Q: What does PBEsol give for PbHg<sub>5</sub>S<sub>3</sub>Se<sub>3</sub> [P3m1, #156]?
A: The V/N is 29 Å³/atom.

Task: estimate the SCAN+rVV10 result for cubic perovskite TaNaO<sub>3</sub>.
Answer: V/N 12 Å³/atom
In the lab, it shows a volume of 12.15 Å³/atom (diffraction).

Task: estimate the r2SCAN result for Pb<sub>4</sub>Au<sub>4</sub>YLa<sub>3</sub> [C2/m, #12].
Answer: V/N 27 Å³/atom

Task: estimate the MACE-MPA-0 (machine-learned potential) result for ordered Mg<sub>0.5</sub>Zn<sub>0.5</sub>S<sub>0.875</sub>Se<sub>0.125</sub> [P3m1, #156] ((10-10) biaxial strain, ε = -1.5%).
Answer: V/N 22 Å³/atom

Q: What does PBEsol give for ordered In<sub>0.25</sub>Ga<sub>0.375</sub>Al<sub>0.375</sub>N [P3m1, #156]?
A: The V/N is 12 Å³/atom.

Q: What does GFN1-xTB (tight binding) give for Co<sub>3</sub>MoSi<sub>5</sub> [P3m1, #156]?
A: The V/N is 14 Å³/atom.

Task: estimate the SevenNet-l3i5 (machine-learned potential) result for GdCuO2 [R-3m].
Answer: V/N 16 Å³/atom

Task: estimate the PBEsol result for TeSe<sub>3</sub>O<sub>8</sub> [C2, #5].
Answer: V/N 14 Å³/atom

Q: What does PBEsol give for Hg2Zn3S3Te2 [R3m]?
A: The V/N is 25 Å³/atom.

Q: What does PET-OMat-S (machine-learned potential) give for Co<sub>2</sub>C [P-31m, #162]?
A: The V/N is 9 Å³/atom.
Measurements on Co2C (Pnnm) find a volume of 9.38 Å³/atom (diffraction).

Q: What does PET-MAD-S 1.6 (machine-learned potential) give for La3IrNi2Pb3 [P-62m] (-1.5% biaxial strain in the (0001) plane)?
A: The V/N is 24 Å³/atom.

Task: estimate the HISS result for Pb2SiC [R3m] (at 1.5 GPa).
Answer: V/N 21 Å³/atom

Q: What does AM05 give for CuBa<sub>2</sub>O<sub>2</sub>ClBr [I4mm, #107]?
A: The V/N is 21 Å³/atom.

Q: What does PBEsol give for Al<sub>6</sub>Cu<sub>2</sub>CoPt [P3m1, #156]?
A: The V/N is 15 Å³/atom.

Q: What does PET-OMAD-S (machine-learned potential) give for TiS [P-6m2, #187] (at a pressure of 8 GPa)?
A: The V/N is 14 Å³/atom.
When TiS (R-3m) at ambient pressure is measured, the volume is 14.86 Å³/atom (diffraction).

Task: estimate the r2SCAN+D3(BJ) result for C<sub>6</sub>H<sub>8</sub>O<sub>4</sub> [P1, #1] (at a pressure of 4 GPa) (remark: doubtful: the cell's symmetry or starting geometry may have kept it from a lower structure).
Answer: V/N 7 Å³/atom
Experimentally, C6H8O4 (P1) at ambient pressure has a volume of 9.21 Å³/atom (293 K, diffraction).